SO2 (#41) / DD-r2SCANH / computed Eg (direct) 7.941 eV
RbCdSbCl6 (#149) / HSE06 / computed Eg (direct) 4.399 eV
NaAuO2 (#12) / optPBE-vdW / computed Eg (direct) 1.460 eV
CoPSe4 (#12) / HSE06 / computed Eg (direct) 0.588 eV
Mo2FeTe4 (#2) / HSE06 / computed Eg (direct) 0.591 eV
SnGeO4 (#65), (100) in-plane biaxial strain of +2.4% / sX-LDA / computed Eg (direct) 2.389 eV
C4H5IN2O (P-1), -4.5% biaxial strain in the (010) plane / r2SCAN+D3(BJ) / computed Eg (direct) 3.823 eV
Ga4AlP2As3 (Imm2), +2.4% biaxial strain in the (010) plane / HSE12s / computed Eg (direct) 1.714 eV / median of the optical transition energies 5.101 eV
Ga2Al4P5As (#8), (001) in-plane biaxial strain of +1% / HSE06@PBE / computed Eg (direct) 2.383 eV
C8H12N4 (#2), under an applied pressure of 1 GPa / r2SCAN+rVV10 / computed Eg (direct) 3.401 eV
Mg2Pb3S3Se2 (#44), under an applied pressure of 2 GPa / HSE06 / computed Eg (direct) 1.161 eV
alpha-V2O5 (Pmmn), +4.5% shear strain between [001] and [010] / HSE06 (remark: doubtful: it relaxed to a cell whose proportions differ from the given one's by over 8%) / computed Eg (direct) 4.000 eV / energy difference ΔE with respect to the unstrained lattice 1.837 meV/atom / stress in shear 0.954 GPa [observed: unstrained V2O5 (Pmmn): smallest direct gap = 2.3 eV (powder, diffuse reflectance)]